crystal  space group  case  functional  remark  result  observed
NbS2Br2  -  iodine-for-bromine substitution in a sheet, 1-in-12 replacement  DFT (PBEsol)  -  ionization potential (IP) 5.52 eV  -
Nb2CN  P-6m2  neutral Nb vacancy (next to 6 N), 32-atom cell, from the pure elements  PET-MAD-S 1.6 (machine-learned potential)  -  defect formation enthalpy ΔHf 3.53 eV  -
BaTlO6I  P312  neutral native oxygen interstitial, 27-atom supercell, referenced to the pure elements  r²SCAN+D3(BJ)-ATM  -  defect formation enthalpy ΔHf 1.45 eV  -
BePbZn6S8  Cm  neutral Be-on-Zn antisite (site 3 of 6), 32-atom cell  HSE06 hybrid DFT  -  calculated maximum gap around the Fermi energy 1.524 eV; calculated occupied-unoccupied gap 1.524 eV  -
Ni7Al3  C2/m  neutral antisite aluminum on the nickel sublattice (site 2 of 4), supercell of 30 atoms  TM  -  mean density of states in a window of roughly ±0.4 eV centred on EF 0.653 states/eV per atom  -
PdSe2 (palladium diselenide)  Pbca  -  DFT (PBEsol)  -  lattice parameter along the a axis 6.139 Å; unit-cell edge length b 6.140 Å; lattice parameter c 6.140 Å  a = 5.741, b = 5.866, c = 7.691 Å (powder, on the paper's own axes)
Cu2HgSiSe4  Pmn21  arsenic-for-silicon substitution, 1-in-4 replacement  DFT (PBEsol)  -  calculated occupied-unoccupied gap 0.000 eV  -
Rh3InPbS2  R-3m  neutral lead-site vacancy, supercell of 28 atoms  r2SCAN meta-GGA  -  mean density of states in a window of roughly ±0.4 eV centred on EF 0.437 states/eV per atom  -
Rh2NiAl  Fm-3m  (110) slab, 8.3 Å slab  HSE06 hybrid DFT  -  work function φ 4.67 eV  -
Au5SiSb  P4/mmm  -  r2SCAN meta-GGA  -  lattice parameter along the a axis 4.292 Å; lattice parameter c 7.141 Å  -
Nb14ZnSn  P4/mmm  zirconium-for-niobium substitution (site 1 of 5), 1-in-28 replacement  r2SCAN meta-GGA  -  energy of substitution 0.67 eV  -
Ni3Sn2Sb  Cmcm  (110) slab, 11.8 Å slab  HSE06 hybrid DFT  -  calculated electronic band gap 0.00 eV  -
SrRh2P2  P3221  neutral native rhodium interstitial, 30-atom supercell, referenced to the pure elements  PET-MAD-S 1.6+D3(BJ) (machine-learned potential)  -  defect formation enthalpy ΔHf 0.88 eV  -
CuZrP2  P4/nmm  (100) slab, 8.9 Å slab  r2SCAN meta-GGA  doubtful  mean density of states in a window of roughly ±0.2 eV centred on EF 0.354 states/eV per atom  -
KPbIrH6  P3m1  neutral lead-site vacancy, 72-atom supercell, referenced to the pure elements  r2SCAN meta-GGA  -  defect formation enthalpy ΔHf 2.38 eV  -
Hf2Se3Te  Cm  -  HSE06+D3(BJ)  -  calculated maximum gap around the Fermi energy 0.488 eV; calculated occupied-unoccupied gap 0.488 eV  -